| Formula | Space group | System | Theory | Result | measured |
|---|---|---|---|---|---|
| 2H-CuAlO2 | P6_3/mmc, no. 194 | temperature: 300 | r2SCAN | phonon thermal conductivity κph in the direction where it is highest, from the Boltzmann equation with r2SCAN at 300 K 82.47 W/m·K; Tr(κL)/3 of the isotopically pure material at 300 K (BTE, r2SCAN functional) 65.60 W/m·K; four-phonon (4ph) share of scattering among the phonons responsible for heat transport at 300 K from the Peierls–Boltzmann equation in r2SCAN 6.9 %; thermal-conductivity-weighted median phonon mean free path at 300 K from r2SCAN BTE calculations 81.6 nm; κph,a (300 K, r2SCAN BTE) 55.61 W/m·K; BTE-calculated b-direction phonon thermal conductivity κph at 300 K in r2SCAN 55.61 W/m·K | CuAlO2 (delafossite, R-3m): thermal conductivity 3.5 W/(m K) (298 K) |
| sulvanite-type Cu3VTe4 | - | temperature: 300 | r2SCAN | phonon thermal conductivity κph in the direction where it is highest, from the Boltzmann equation with r2SCAN at 300 K 6.43 W/m·K; Tr(κL)/3 of the isotopically pure material at 300 K (BTE, r2SCAN functional) 6.57 W/m·K; four-phonon (4ph) share of scattering among the phonons responsible for heat transport at 300 K from the Peierls–Boltzmann equation in r2SCAN 12.3 %; thermal-conductivity-weighted median phonon mean free path at 300 K from r2SCAN BTE calculations 101.3 nm; κph,a (300 K, r2SCAN BTE) 6.43 W/m·K; BTE-calculated b-direction phonon thermal conductivity κph at 300 K in r2SCAN 6.43 W/m·K | - |
| chalcopyrite In0.5Ga0.5P | - | temperature: 300 | r2SCAN+rVV10 | phonon thermal conductivity κph in the direction where it is highest, from the Boltzmann equation with r2SCAN at 300 K 42.49 W/m·K; Tr(κL)/3 of the isotopically pure material at 300 K (BTE, r2SCAN functional) 41.82 W/m·K; four-phonon (4ph) share of scattering among the phonons responsible for heat transport at 300 K from the Peierls–Boltzmann equation in r2SCAN 18.2 %; thermal-conductivity-weighted median phonon mean free path at 300 K from r2SCAN BTE calculations 506.5 nm; κph,a (300 K, r2SCAN BTE) 42.49 W/m·K; BTE-calculated b-direction phonon thermal conductivity κph at 300 K in r2SCAN 42.49 W/m·K | - |
| In2GeTe | I-42d, no. 122 | temperature: 300 | r2SCAN+rVV10 | phonon thermal conductivity κph in the direction where it is highest, from the Boltzmann equation with r2SCAN at 300 K 5.57 W/m·K; Tr(κL)/3 of the isotopically pure material at 300 K (BTE, r2SCAN functional) 5.39 W/m·K; four-phonon (4ph) share of scattering among the phonons responsible for heat transport at 300 K from the Peierls–Boltzmann equation in r2SCAN 23.1 %; thermal-conductivity-weighted median phonon mean free path at 300 K from r2SCAN BTE calculations 94.3 nm; κph,a (300 K, r2SCAN BTE) 5.57 W/m·K; BTE-calculated b-direction phonon thermal conductivity κph at 300 K in r2SCAN 5.57 W/m·K | - |
| ZnAlAsTe | R3m, no. 160 | temperature: 300 | r2SCAN+rVV10 | phonon thermal conductivity κph in the direction where it is highest, from the Boltzmann equation with r2SCAN at 300 K 24.44 W/m·K; Tr(κL)/3 of the isotopically pure material at 300 K (BTE, r2SCAN functional) 23.63 W/m·K; four-phonon (4ph) share of scattering among the phonons responsible for heat transport at 300 K from the Peierls–Boltzmann equation in r2SCAN 14.4 %; thermal-conductivity-weighted median phonon mean free path at 300 K from r2SCAN BTE calculations 119.3 nm; κph,a (300 K, r2SCAN BTE) 24.44 W/m·K; BTE-calculated b-direction phonon thermal conductivity κph at 300 K in r2SCAN 24.44 W/m·K | - |
| barium dysprosium silver telluride (BaDyAgTe3) | Cmcm, no. 63 | temperature: 300 | r2SCAN+rVV10 | phonon thermal conductivity κph in the direction where it is highest, from the Boltzmann equation with r2SCAN at 300 K 1.93 W/m·K; Tr(κL)/3 of the isotopically pure material at 300 K (BTE, r2SCAN functional) 1.37 W/m·K; four-phonon (4ph) share of scattering among the phonons responsible for heat transport at 300 K from the Peierls–Boltzmann equation in r2SCAN 11.0 %; thermal-conductivity-weighted median phonon mean free path at 300 K from r2SCAN BTE calculations 21.1 nm; κph,a (300 K, r2SCAN BTE) 1.93 W/m·K; BTE-calculated b-direction phonon thermal conductivity κph at 300 K in r2SCAN 0.94 W/m·K | - |
| CsHg2AlTe4 | P3121 | temperature: 300 | r2SCAN | phonon thermal conductivity κph in the direction where it is highest, from the Boltzmann equation with r2SCAN at 300 K 0.43 W/m·K; Tr(κL)/3 of the isotopically pure material at 300 K (BTE, r2SCAN functional) 0.35 W/m·K; four-phonon (4ph) share of scattering among the phonons responsible for heat transport at 300 K from the Peierls–Boltzmann equation in r2SCAN 17.0 %; thermal-conductivity-weighted median phonon mean free path at 300 K from r2SCAN BTE calculations 10.1 nm; κph,a (300 K, r2SCAN BTE) 0.43 W/m·K; BTE-calculated b-direction phonon thermal conductivity κph at 300 K in r2SCAN 0.43 W/m·K | - |
| zinc-blende BP | F-43m | temperature: 300 | r2SCAN+rVV10 | phonon thermal conductivity κph in the direction where it is highest, from the Boltzmann equation with r2SCAN at 300 K 481.61 W/m·K; Tr(κL)/3 of the isotopically pure material at 300 K (BTE, r2SCAN functional) 537.44 W/m·K; four-phonon (4ph) share of scattering among the phonons responsible for heat transport at 300 K from the Peierls–Boltzmann equation in r2SCAN 2.0 %; thermal-conductivity-weighted median phonon mean free path at 300 K from r2SCAN BTE calculations 627.9 nm; κph,a (300 K, r2SCAN BTE) 481.61 W/m·K; BTE-calculated b-direction phonon thermal conductivity κph at 300 K in r2SCAN 481.61 W/m·K | thermal conductivity 490 W/(m K) |
| spinel MgRh2O4 | - | temperature: 300 | r2SCAN | phonon thermal conductivity κph in the direction where it is highest, from the Boltzmann equation with r2SCAN at 300 K 55.97 W/m·K; Tr(κL)/3 of the isotopically pure material at 300 K (BTE, r2SCAN functional) 56.26 W/m·K; four-phonon (4ph) share of scattering among the phonons responsible for heat transport at 300 K from the Peierls–Boltzmann equation in r2SCAN 2.6 %; thermal-conductivity-weighted median phonon mean free path at 300 K from r2SCAN BTE calculations 205.8 nm; κph,a (300 K, r2SCAN BTE) 55.97 W/m·K; BTE-calculated b-direction phonon thermal conductivity κph at 300 K in r2SCAN 55.97 W/m·K | - |
| Cs5SnSbP2 | Pnma, no. 62 | temperature: 300 | r2SCAN+rVV10 | phonon thermal conductivity κph in the direction where it is highest, from the Boltzmann equation with r2SCAN at 300 K 0.32 W/m·K; Tr(κL)/3 of the isotopically pure material at 300 K (BTE, r2SCAN functional) 0.29 W/m·K; four-phonon (4ph) share of scattering among the phonons responsible for heat transport at 300 K from the Peierls–Boltzmann equation in r2SCAN 18.9 %; thermal-conductivity-weighted median phonon mean free path at 300 K from r2SCAN BTE calculations 6.6 nm; κph,a (300 K, r2SCAN BTE) 0.30 W/m·K; BTE-calculated b-direction phonon thermal conductivity κph at 300 K in r2SCAN 0.32 W/m·K | - |
| chalcopyrite MgSnSb2 | - | temperature: 300 | r2SCAN+rVV10 | phonon thermal conductivity κph in the direction where it is highest, from the Boltzmann equation with r2SCAN at 300 K 7.85 W/m·K; Tr(κL)/3 of the isotopically pure material at 300 K (BTE, r2SCAN functional) 7.87 W/m·K; four-phonon (4ph) share of scattering among the phonons responsible for heat transport at 300 K from the Peierls–Boltzmann equation in r2SCAN 20.5 %; thermal-conductivity-weighted median phonon mean free path at 300 K from r2SCAN BTE calculations 329.2 nm; κph,a (300 K, r2SCAN BTE) 7.72 W/m·K; BTE-calculated b-direction phonon thermal conductivity κph at 300 K in r2SCAN 7.72 W/m·K | - |
| YGeAsO6 | P312, no. 149 | temperature: 300 | r2SCAN | phonon thermal conductivity κph in the direction where it is highest, from the Boltzmann equation with r2SCAN at 300 K 16.54 W/m·K; Tr(κL)/3 of the isotopically pure material at 300 K (BTE, r2SCAN functional) 15.01 W/m·K; four-phonon (4ph) share of scattering among the phonons responsible for heat transport at 300 K from the Peierls–Boltzmann equation in r2SCAN 2.8 %; thermal-conductivity-weighted median phonon mean free path at 300 K from r2SCAN BTE calculations 41.0 nm; κph,a (300 K, r2SCAN BTE) 16.54 W/m·K; BTE-calculated b-direction phonon thermal conductivity κph at 300 K in r2SCAN 16.54 W/m·K | - |
| pyrite-type FeSe2 | - | temperature: 300 | r2SCAN | phonon thermal conductivity κph in the direction where it is highest, from the Boltzmann equation with r2SCAN at 300 K 19.60 W/m·K; Tr(κL)/3 of the isotopically pure material at 300 K (BTE, r2SCAN functional) 23.61 W/m·K; four-phonon (4ph) share of scattering among the phonons responsible for heat transport at 300 K from the Peierls–Boltzmann equation in r2SCAN 4.0 %; thermal-conductivity-weighted median phonon mean free path at 300 K from r2SCAN BTE calculations 36.2 nm; κph,a (300 K, r2SCAN BTE) 19.60 W/m·K; BTE-calculated b-direction phonon thermal conductivity κph at 300 K in r2SCAN 19.60 W/m·K | FeSe2 (Pnnm): thermal conductivity 7.96 W/(m K) (polycrystal, 99.7% dense, 300 K, less the electrons' part, laser flash) |
| ordered Hg0.25Cd0.75Se | P-43m, no. 215 | temperature: 300 | r2SCAN+rVV10 | phonon thermal conductivity κph in the direction where it is highest, from the Boltzmann equation with r2SCAN at 300 K 1.18 W/m·K; Tr(κL)/3 of the isotopically pure material at 300 K (BTE, r2SCAN functional) 1.19 W/m·K; r2SCAN+rVV10 four-phonon scattering fraction for heat-carrying modes at 300 K 46 %; thermal-conductivity-weighted median phonon mean free path at 300 K from r2SCAN BTE calculations 7.8 nm; κph,a (300 K, r2SCAN BTE) 1.18 W/m·K; BTE-calculated b-direction phonon thermal conductivity κph at 300 K in r2SCAN 1.18 W/m·K | - |
| ordered SnSe0.5S0.5 | Pmc2_1, no. 26 | temperature: 300 | r2SCAN+rVV10 | phonon thermal conductivity κph in the direction where it is highest, from the Boltzmann equation with r2SCAN at 300 K 2.95 W/m·K; Tr(κL)/3 of the isotopically pure material at 300 K (BTE, r2SCAN functional) 1.81 W/m·K; four-phonon (4ph) share of scattering among the phonons responsible for heat transport at 300 K from the Peierls–Boltzmann equation in r2SCAN 13.1 %; thermal-conductivity-weighted median phonon mean free path at 300 K from r2SCAN BTE calculations 13.2 nm; κph,a (300 K, r2SCAN BTE) 2.95 W/m·K; BTE-calculated b-direction phonon thermal conductivity κph at 300 K in r2SCAN 1.29 W/m·K | - |
| MgB12C2 | Imma, no. 74 | temperature: 300 | r2SCAN | phonon thermal conductivity κph in the direction where it is highest, from the Boltzmann equation with r2SCAN at 300 K 47.89 W/m·K; Tr(κL)/3 of the isotopically pure material at 300 K (BTE, r2SCAN functional) 47.22 W/m·K; four-phonon (4ph) share of scattering among the phonons responsible for heat transport at 300 K from the Peierls–Boltzmann equation in r2SCAN 4.0 %; thermal-conductivity-weighted median phonon mean free path at 300 K from r2SCAN BTE calculations 118.4 nm; κph,a (300 K, r2SCAN BTE) 47.89 W/m·K; BTE-calculated b-direction phonon thermal conductivity κph at 300 K in r2SCAN 27.06 W/m·K | - |
| cesium copper silicide (Cs3CuSi4) | Pmmn, no. 59 | temperature: 300 | r2SCAN | phonon thermal conductivity κph in the direction where it is highest, from the Boltzmann equation with r2SCAN at 300 K 1.45 W/m·K; Tr(κL)/3 of the isotopically pure material at 300 K (BTE, r2SCAN functional) 0.79 W/m·K; four-phonon (4ph) share of scattering among the phonons responsible for heat transport at 300 K from the Peierls–Boltzmann equation in r2SCAN 14.2 %; thermal-conductivity-weighted median phonon mean free path at 300 K from r2SCAN BTE calculations 5.1 nm; κph,a (300 K, r2SCAN BTE) 0.50 W/m·K; BTE-calculated b-direction phonon thermal conductivity κph at 300 K in r2SCAN 0.38 W/m·K | - |
| yttrium niobium oxide (YNb3O6) | P6_322, no. 182 | temperature: 300 | r2SCAN | phonon thermal conductivity κph in the direction where it is highest, from the Boltzmann equation with r2SCAN at 300 K 34.67 W/m·K; Tr(κL)/3 of the isotopically pure material at 300 K (BTE, r2SCAN functional) 27.06 W/m·K; four-phonon (4ph) share of scattering among the phonons responsible for heat transport at 300 K from the Peierls–Boltzmann equation in r2SCAN 3.2 %; thermal-conductivity-weighted median phonon mean free path at 300 K from r2SCAN BTE calculations 49.3 nm; κph,a (300 K, r2SCAN BTE) 34.67 W/m·K; BTE-calculated b-direction phonon thermal conductivity κph at 300 K in r2SCAN 34.67 W/m·K | - |
| cerium tin oxide (CeSn7O16) | Fmmm, no. 69 | temperature: 300 | r2SCAN | phonon thermal conductivity κph in the direction where it is highest, from the Boltzmann equation with r2SCAN at 300 K 22.56 W/m·K; Tr(κL)/3 of the isotopically pure material at 300 K (BTE, r2SCAN functional) 16.39 W/m·K; four-phonon (4ph) share of scattering among the phonons responsible for heat transport at 300 K from the Peierls–Boltzmann equation in r2SCAN 4.8 %; thermal-conductivity-weighted median phonon mean free path at 300 K from r2SCAN BTE calculations 42.9 nm; κph,a (300 K, r2SCAN BTE) 13.32 W/m·K; BTE-calculated b-direction phonon thermal conductivity κph at 300 K in r2SCAN 12.16 W/m·K | - |
| Pb4HfSn2TeO13 | P2_1, no. 4 | temperature: 300 | r2SCAN | phonon thermal conductivity κph in the direction where it is highest, from the Boltzmann equation with r2SCAN at 300 K 0.91 W/m·K; Tr(κL)/3 of the isotopically pure material at 300 K (BTE, r2SCAN functional) 0.86 W/m·K; four-phonon (4ph) share of scattering among the phonons responsible for heat transport at 300 K from the Peierls–Boltzmann equation in r2SCAN 14.0 %; thermal-conductivity-weighted median phonon mean free path at 300 K from r2SCAN BTE calculations 0.8 nm; κph,a (300 K, r2SCAN BTE) 0.81 W/m·K; BTE-calculated b-direction phonon thermal conductivity κph at 300 K in r2SCAN 0.86 W/m·K | - |
| ordered CdGe0.5Si0.5P2 | I-4, no. 82 | - | r2SCAN | phonon thermal conductivity κph in the direction where it is highest, from the Boltzmann equation with r2SCAN at 300 K 13.32 W/m·K | - |
| Cd4PTe2I | Pmn2_1, no. 31 | temperature: 300 | r2SCAN+rVV10 | phonon thermal conductivity κph in the direction where it is highest, from the Boltzmann equation with r2SCAN at 300 K 1.14 W/m·K; Tr(κL)/3 of the isotopically pure material at 300 K (BTE, r2SCAN functional) 1.05 W/m·K; four-phonon (4ph) share of scattering among the phonons responsible for heat transport at 300 K from the Peierls–Boltzmann equation in r2SCAN 25.0 %; thermal-conductivity-weighted median phonon mean free path at 300 K from r2SCAN BTE calculations 57.0 nm; κph,a (300 K, r2SCAN BTE) 1.08 W/m·K; BTE-calculated b-direction phonon thermal conductivity κph at 300 K in r2SCAN 0.93 W/m·K | - |
| barium aluminum antimonide (Ba3Al2Sb4) | C2/c, no. 15 | temperature: 300 | r2SCAN | phonon thermal conductivity κph in the direction where it is highest, from the Boltzmann equation with r2SCAN at 300 K 1.00 W/m·K; Tr(κL)/3 of the isotopically pure material at 300 K (BTE, r2SCAN functional) 0.85 W/m·K; four-phonon (4ph) share of scattering among the phonons responsible for heat transport at 300 K from the Peierls–Boltzmann equation in r2SCAN 10.9 %; thermal-conductivity-weighted median phonon mean free path at 300 K from r2SCAN BTE calculations 22.8 nm; κph,a (300 K, r2SCAN BTE) 0.82 W/m·K; BTE-calculated b-direction phonon thermal conductivity κph at 300 K in r2SCAN 1.00 W/m·K | - |
| ZnGeN2 | P-4m2, no. 115 | temperature: 300 | r2SCAN | phonon thermal conductivity κph in the direction where it is highest, from the Boltzmann equation with r2SCAN at 300 K 78.18 W/m·K; Tr(κL)/3 of the isotopically pure material at 300 K (BTE, r2SCAN functional) 86.47 W/m·K; four-phonon (4ph) share of scattering among the phonons responsible for heat transport at 300 K from the Peierls–Boltzmann equation in r2SCAN 3.5 %; thermal-conductivity-weighted median phonon mean free path at 300 K from r2SCAN BTE calculations 236.2 nm; κph,a (300 K, r2SCAN BTE) 78.18 W/m·K; BTE-calculated b-direction phonon thermal conductivity κph at 300 K in r2SCAN 78.18 W/m·K | - |
| Bi2AsS2 | C2/m, no. 12 | - | r2SCAN+rVV10 | phonon thermal conductivity κph in the direction where it is highest, from the Boltzmann equation with r2SCAN at 300 K 3.49 W/m·K | - |
| α-LiAlO2 | R-3m | temperature: 300 | r2SCAN | phonon thermal conductivity κph in the direction where it is highest, from the Boltzmann equation with r2SCAN at 300 K 30.60 W/m·K; Tr(κL)/3 of the isotopically pure material at 300 K (BTE, r2SCAN functional) 24.95 W/m·K; four-phonon (4ph) share of scattering among the phonons responsible for heat transport at 300 K from the Peierls–Boltzmann equation in r2SCAN 15.0 %; thermal-conductivity-weighted median phonon mean free path at 300 K from r2SCAN BTE calculations 16.5 nm; κph,a (300 K, r2SCAN BTE) 30.60 W/m·K; BTE-calculated b-direction phonon thermal conductivity κph at 300 K in r2SCAN 30.60 W/m·K | LiAlO2 (P41212): thermal conductivity 13.5 W/(m K) (300 K, experimental value quoted from Ortiz et al.) |
| Rb2HgZn2GeTe6 | P2_1, no. 4 | - | r2SCAN+rVV10 | phonon thermal conductivity κph in the direction where it is highest, from the Boltzmann equation with r2SCAN at 300 K 0.35 W/m·K | - |
| w-BAs | - | temperature: 300 | r2SCAN+rVV10 | phonon thermal conductivity κph in the direction where it is highest, from the Boltzmann equation with r2SCAN at 300 K 1160.88 W/m·K; Tr(κL)/3 of the isotopically pure material at 300 K (BTE, r2SCAN functional) 1226.07 W/m·K; four-phonon (4ph) share of scattering among the phonons responsible for heat transport at 300 K from the Peierls–Boltzmann equation in r2SCAN 24.2 %; thermal-conductivity-weighted median phonon mean free path at 300 K from r2SCAN BTE calculations 1022.6 nm; κph,a (300 K, r2SCAN BTE) 1160.88 W/m·K; BTE-calculated b-direction phonon thermal conductivity κph at 300 K in r2SCAN 1160.88 W/m·K | BAs (zincblende, F-43m): thermal conductivity 1300 W/(m K) (single crystal, 298 K) |
| inverse perovskite Ba3SiO | - | - | r2SCAN+rVV10 | phonon thermal conductivity κph in the direction where it is highest, from the Boltzmann equation with r2SCAN at 300 K 1.56 W/m·K | - |
| ordered Ba3V2Se0.5S7.5 | Cc, no. 9 | - | r2SCAN | phonon thermal conductivity κph in the direction where it is highest, from the Boltzmann equation with r2SCAN at 300 K 0.33 W/m·K | - |
| Cs5SnAs2P | P2_1/c, no. 14 | temperature: 300 | r2SCAN+rVV10 | phonon thermal conductivity κph in the direction where it is highest, from the Boltzmann equation with r2SCAN at 300 K 0.23 W/m·K; Tr(κL)/3 of the isotopically pure material at 300 K (BTE, r2SCAN functional) 0.21 W/m·K; four-phonon (4ph) share of scattering among the phonons responsible for heat transport at 300 K from the Peierls–Boltzmann equation in r2SCAN 19.2 %; thermal-conductivity-weighted median phonon mean free path at 300 K from r2SCAN BTE calculations 1.4 nm; κph,a (300 K, r2SCAN BTE) 0.19 W/m·K; BTE-calculated b-direction phonon thermal conductivity κph at 300 K in r2SCAN 0.22 W/m·K | - |
| Sr4PtAs2 | I-42d | temperature: 300 | r2SCAN+rVV10 | phonon thermal conductivity κph in the direction where it is highest, from the Boltzmann equation with r2SCAN at 300 K 1.35 W/m·K; Tr(κL)/3 of the isotopically pure material at 300 K (BTE, r2SCAN functional) 1.20 W/m·K; four-phonon (4ph) share of scattering among the phonons responsible for heat transport at 300 K from the Peierls–Boltzmann equation in r2SCAN 9.0 %; thermal-conductivity-weighted median phonon mean free path at 300 K from r2SCAN BTE calculations 10.2 nm; κph,a (300 K, r2SCAN BTE) 1.12 W/m·K; BTE-calculated b-direction phonon thermal conductivity κph at 300 K in r2SCAN 1.12 W/m·K | - |